Compound; Symmetry; System; Method; Remark; Result; experiment
Cd₈S₂Te₃Se₃; P1; -; r2SCAN; -; volume 30.2 Å³ per atom; -
Ti₃WAl₄; C2/m; -; BEEF-vdW; -; volume 15.8 Å³ per atom; -
Pb2HgS2Se; P1; -; PBEsol; -; highest zone-centre vibration of the computed cell 252.5 cm⁻¹; -
Li₂PtSb; F4̄3m; -; rev-vdW-DF2; -; formation energy -0.59 eV per atom; -
Ga₃AlAsSb₃; Pmm2; -; rSCAN; -; hole mass (harmonic mean over directions) 0.109 m_e; -
ZrAuAl; F-43m; -; r2SCAN; -; volume 20.7 Å³ per atom; -
CdHgO2; R-3m; -; HSE06; -; theoretical smallest direct gap 2.016 eV; -
hexagonal Mn₃Ge; P6₃/mmc; under uniaxial strain of -0.75% in the [0001] direction; PBEsol; -; "density of states within about 0.2 eV of the Fermi level 1.286 states/eV per atom; spin polarisation near the Fermi level 53.00 %; largest spin moment on one atom 1.448 μB; energy relative to the unstrained cell 0.684 meV/atom; uniaxial stress, positive in tension -2.612 GPa"; unstrained Mn3Ge (hexagonal, P63/mmc): ordered moment 2 μB (for Mn, neutron diffraction)
Ir₃ZnGa₂; P4/mmm; -; PBEsol; -; formation energy -0.37 eV per atom; -
L10 CoPt; -; uniaxially strained by +2% along [001], zero transverse strain; SevenNet-l3i5 (machine-learned potential); without LO-TO splitting; highest zone-center phonon frequency 209 cm⁻¹; -
Th₂As₂Se; P3̄m1; -; r2SCAN; -; mean electron effective mass 0.26 electron masses; -
gamma-GaSe; R3m; under uniaxial strain of +1.6% in the [112̄0] direction; HSE06+D3; -; mean transverse strain -0.187 %; -
Mg₂NiAu₃; R3̄m; -; r2SCAN; -; density of states within about 0.2 eV of the Fermi level 0.508 states/eV per atom; -
Ti₂AgAl₈; P4/mmm; -; SevenNet-0 (machine-learned potential); -; volume 16.6 Å³ per atom; -
CaAu₂AlS₄; I4̄2m; -; MS2; -; theoretical band gap 0.00 eV; -
TiN; Cm; -; AM05; -; volume 10.3 Å³ per atom; TiN (Fm-3m): volume 9.51 Å³/atom (diffraction)